First-principles data

Formula & Space group & Case & Method & Remark & top zone-centre optical mode [cm^-1] & measured \\
\hline
hexagonal CaCu$_4$Ni & P$\bar{6}$m2 & - & PBEsol & without LO-TO splitting & 284 & - \\
1T-PdS$_2$ & P$\bar{3}$m1 & - & LDA & doubtful: it relaxed to a cell whose proportions differ from the given one's by over 8%; without LO-TO splitting & 318 & PdS2 (Pbca): highest zone-centre phonon 482 cm⁻¹ (film, 10 nm, polarized Raman) \\
trigonal P$_2$Sn$_2$Te$_5$ & P$\bar{3}$m1 & - & r²SCAN+rVV10 & without LO-TO splitting & 251 & - \\
rhombohedral Br$_2$La & R3m & - & HSE06+D3(BJ) & without LO-TO splitting & 193 & - \\
tetragonal Au$_4$Hf & I4/m & - & MACE-MPA-0 (machine-learned potential) & without LO-TO splitting & 132 & - \\
Ca4Pt & Pm-3m & on the lattice of Ca4Ni & HISS & without LO-TO splitting & 224 & - \\
rhombohedral AlAs$_4$B$_3$ & R3m & at a pressure of 10 GPa & PBEsol & without LO-TO splitting & 724 & - \\
monoclinic GeO$_4$Ti & Cc & (100)-plane biaxial strain: -1% & SevenNet-0 (machine-learned potential) & without LO-TO splitting & 982 & - \\
orthorhombic Cs$_2$Se$_3$Ti & Cmcm & +2% biaxial strain in (010), no Poisson relaxation & PET-MAD-S 1.6 (machine-learned potential) & without LO-TO splitting & 348 & - \\
cubic BaIrNiO$_6$Sr & F$\bar{4}$3m & - & PET-OMat-S (machine-learned potential) & without LO-TO splitting & 726 & - \\
GeS2 & P63mc & on the lattice of TiS2 & rVV10 & without LO-TO splitting & 388 & - \\
monoclinic AlAuS$_2$ & P2/c & uniaxial [001] strain of +0.75% & PET-OMat-S+D3(BJ) (machine-learned potential) & without LO-TO splitting & 440 & - \\